Simulation summary

PET-OMat-S+D3(BJ) (machine-learned potential) predicts that trigonal TiCs₂F₆ in P3̄m1, no. 164 ([11̄00] axis strained uniaxially by +1.2%) has a mean atomic volume of 18.9 A^3/atom. Experiment gives unstrained TiCs2F6 (P-3m1) a volume of 18.59 Å³/atom (295 K, diffraction).
SCAN predicts that tetragonal NbTiO₄ in I4̄m2, no. 119 (+1.12% [100]/[001] shear strain) has a density of electronic states g(E) within roughly 0.2 eV on either side of the Fermi level of 0.443 states/eV per atom, a spin polarization P close to the Fermi level of 73.52 % and a largest on-site spin moment of 0.467 μ_B.
GGA-PBE predicts that trigonal Bi₂Sn₃ in P3̄m1, no. 164 (at the lattice parameters of Pb₃Bi₂) (remark: doubtful) has a density of electronic states g(E) within roughly 0.2 eV on either side of the Fermi level of 0.449 states/eV per atom.
GGA-PBE gives Li2MnCl4 in Fmmm (-1.5% biaxial strain in the (001) plane) a lattice constant a of 7.156 Å, a unit-cell edge length b of 7.158 Å, a cell parameter along the c axis of 10.64 Å, a D_calc of 2.566 g/cm3, a nearest-neighbor distance averaged over all atoms of 2.515 Å and a d_min(Li–first shell) of 2.536 Å.
PBE+D3(BJ) gives trigonal TiBr₂ in P3̄m1, no. 164 a net spin moment of 0.10 μ_B/atom.
SCAN predicts that orthorhombic AlC₂N in Pmm2, no. 25 has a calculated band gap Eg of 0.00 eV.
rigid-ion Morse (force field) gives orthorhombic GeSiO₄ in Cmmm, no. 65 a lowest zone-center optical phonon frequency (negative if imaginary) of 189.0 cm⁻¹.
PBE+D3(BJ) gives HfSn3S8 in P2/m (+0.5% biaxial strain in the (001) plane) (remark: doubtful: the gap is so narrow that the bands may be crossed or inverted) a calculated Eg^dir of 0.725 eV.
r²SCAN gives PtPdNi2Si4 in Pm (+2.4% biaxial strain in the (001) plane, other dimensions held) a density of electronic states g(E) within roughly 0.2 eV on either side of the Fermi level of 0.249 states/eV per atom, an E_strain of 17.92 meV/atom and a mean in-plane stress σ∥ (positive = tensile) of 8.554 GPa.
GGA-PBEsol predicts that PtPdSi2 in Pmn21 (+0.8% biaxial strain in the (100) plane) has a density of electronic states g(E) within roughly 0.2 eV on either side of the Fermi level of 0.239 states/eV per atom, an E_strain of 1.104 meV/atom and a mean in-plane stress σ∥ (positive = tensile) of 1.678 GPa.
GGA-PBEsol predicts that CaVS3 in P4mm has a mean atomic volume of 21.3 A^3/atom.
GGA-PBEsol predicts that Cd2SSe in P-4m2 has a bulk modulus B of 58 GPa.